Calculated properties

With r²SCAN+rVV10, we obtain for rhombohedral GeSb₆S₁₀ (R3̄m) a volume per atom of 23.7 A^3/atom.
Calculations on Ca2Li5Al2 (P4/mmm) with PET-OMAD-S (machine-learned potential) yield a volume per atom of 22.7 A^3/atom.
With SevenNet-0+D3(BJ) (machine-learned potential), we obtain for monoclinic AgH₄C₂N₃Te₂ (P2₁/c) (remark: doubtful: it relaxed to a cell whose proportions differ from the given one's by over 8%) a volume per atom of 14.5 A^3/atom.
With HSE06, we obtain for rhombohedral Mg₂Zn₃SSe₄ (R3m) a volume per atom of 23.6 A^3/atom.
With LDA, we obtain for orthorhombic Mg₄SSe₂Te (Pmm2) (at 2 GPa) a volume per atom of 25.5 A^3/atom.
With TM, we obtain for tetragonal Cs₂Cd₂PBi (P4mm) a volume per atom of 32.7 A^3/atom.
With LDA, we obtain for monoclinic Ba₂PbMoO₆ (C2/m) a volume per atom of 15.5 A^3/atom.
Calculations on Ru3PdGa4 (R-3m) with r2SCAN yield a volume per atom of 13.7 A^3/atom.
With r2SCAN, we obtain for Ta4Ni (Fmmm) a volume per atom of 16.6 A^3/atom.
Calculations on tetragonal Ti₄CuAl (P4/mmm) with PBEsol yield a volume per atom of 15.6 A^3/atom.
With PBEsol+D3(BJ), we obtain for monoclinic SrSbO₃ (C2/m) a volume per atom of 14.0 A^3/atom.
With PBEsol, we obtain for hexagonal FeGe (P6/mmm) (+0.8% uniaxial strain along [11-20]) a volume per atom of 13.9 A^3/atom. Experiment gives unstrained FeGe (P213) a volume of 12.89 Å³/atom (diffraction).
Calculations on tetragonal Pt₆CuSb (P4/mmm) (P4/mmm order with 33% unlike pairs) with r2SCAN yield a volume per atom of 15.5 A^3/atom.
With rigid-ion Morse (force field), we obtain for NiAs-type BaO (P6₃/mmc) (at 4 GPa) a volume per atom of 19.6 A^3/atom.
With PET-OMat-S (machine-learned potential), we obtain for NiGe2 (C2/m) (-1.5% uniaxial strain along [100]) a volume per atom of 15.4 A^3/atom.
Calculations on tetragonal Hf₅Mn₄Cu (P4/mmm) with MACE-MPA-0 (machine-learned potential) yield a volume per atom of 16.2 A^3/atom.